PdAlTe₂ (R3̄m) / r2SCAN+rVV10 / atomic volume 24.3 Å³/atom
SrAgGeTaO₆ (P4/nmm) / HSE / atomic volume 11.6 Å³/atom
CaCd₂Zn₃ (Cmmm) / r²SCAN / atomic volume 19.9 Å³/atom
ordered MnCoNiGe₀.₂₅Si₀.₇₅ (P4̄3m) / r²SCAN / atomic volume 11.6 Å³/atom
RbTi₂O₄ (C2/m) / r²SCAN / atomic volume 13.0 Å³/atom
LiAg₃W₂O₈ (Pnnm) / r2SCAN+U / atomic volume 12.8 Å³/atom
Li2LaAlO4 (I-42m) / HSE / atomic volume 11.2 Å³/atom
Ca3Si2O7 (P21/c) / r²SCAN / atomic volume 13.4 Å³/atom [experiment: volume 13.35 Å³/atom (diffraction)]